[HSE06] Pb2SnS2Te in #164, uniaxial strain ∥ [0001]: +1.2%: V/N = 28.4 Å³/atom
[PET-OMAD-S (machine-learned potential)] Be2Zn5S4Se3 in R3m (remark: without LO-TO splitting): highest optical phonon frequency at Γ = 592 1/cm
[PBEsol] ordered Sn0.5Si0.5O2 in #13: V/N = 9.7 Å³/atom
[r2SCAN] wurtzite BAs in P63mc: maximum zone-centre phonon frequency ω_max of the modelled cell = 710.6 1/cm
[PBEsol] Ta2W2Cu in #12: formation enthalpy = 0.18 eV per atom
[r2SCAN+SOC] LaW2Ge2C in #123: V/N = 17.0 Å³/atom
[PBEsol] Ti6AlSb2 in #189 (remark: doubtful): ab-plane electron-phonon resistivity at 300 K = 120.9 μΩ cm, ρc (phonon-limited, 300 K) = 28.73 μΩ cm, electron-phonon coupling constant λ = 0.186, electronic mean free path at T = 300 K = 5.934 nm
[PET-OMat-S+D3(BJ) (machine-learned potential)] Cs2SeCl4Br2 in #139: compression modulus = 12 GPa
[r2SCAN] ZnAl2SeTe3 in P1, -0.75% uniaxial strain along [001]: E_strained − E_unstrained = 0.307 meV per atom, uniaxial normal stress (compression negative) = -0.448 GPa
[BLYP] SnHfO3 in R3m: compression modulus = 111 GPa
[SevenNet-0 (machine-learned potential)] ZrPtSn in #189 (remark: doubtful: it relaxed to a cell whose proportions differ from the given one's by over 8%): lowest q = 0 optical phonon frequency ν_opt (minus sign if imaginary) = 26.31 1/cm
[HSE06] Ni2CuAl3 in #65: lowest q = 0 optical phonon frequency ν_opt (minus sign if imaginary) = 77.88 1/cm
[r2SCAN] Mg4SiGe3N8 in P1: electron effective mass m* = 0.28 m_e
[MS1] cesium hexachlorozirconate in #164 (remark: doubtful): electron effective mass m* = 3.09 m_e
[PET-MAD-S 1.6 (machine-learned potential)] TaPt5 in #65, under 2 GPa pressure: lowest q = 0 optical phonon frequency ν_opt (minus sign if imaginary) = 89.02 1/cm
[PBEsol] Ca2PdCuAl4 in #38: V/N = 19.0 Å³/atom
[rigid-ion Morse (force field)] ZnO in F-43m (remark: without LO-TO splitting): highest optical phonon frequency at Γ = 472 1/cm; vs measured: ZnO (P63mc): highest zone-centre phonon = 552 cm⁻¹ (the silent B1 mode, at 10 K, by inelastic neutron scattering, on a single crystal)
[rVV10] ZrSe2Br2 in #12, biaxial ε∥ = -3.6%, (001) plane: lowest q = 0 optical phonon frequency ν_opt (minus sign if imaginary) = 60.53 1/cm
[r2SCAN+rVV10] SnPS3 in #148, -3% axial strain along [11-20] at fixed cross-section: E_strained − E_unstrained = 3.907 meV per atom, uniaxial normal stress (compression negative) = -1.807 GPa
[HSE06] BaSrTa4O12 in #10 (remark: doubtful: the cell and its end members may not have kept one structure): excess enthalpy over a mechanical mixture of Pbam BaTa2O6 and Pbam SrTa2O6 = 3.917 meV per atom
[r2SCAN] NaAl2S3I in #8: formation enthalpy = -1.29 eV per atom
[r2SCAN] VPt in #123, +2% axial strain along [001] at fixed cross-section: lowest q = 0 optical phonon frequency ν_opt (minus sign if imaginary) = 160.4 1/cm
[HSEsol] NiWF6 in R-3: net magnetic moment μ = 0.00 Bohr magnetons per atom
[r2SCAN+D3(BJ)] PdSe2Br6 in #2, under 2 GPa pressure: lattice parameter a = 4.086 Å, length of lattice vector b = 7.324 Å, lattice constant c = 8.667 Å, D_calc = 5.035 g/cm3, mean distance to the closest neighbouring atom = 2.368 Å, minimum distance from Pd to its nearest neighbors = 2.407 Å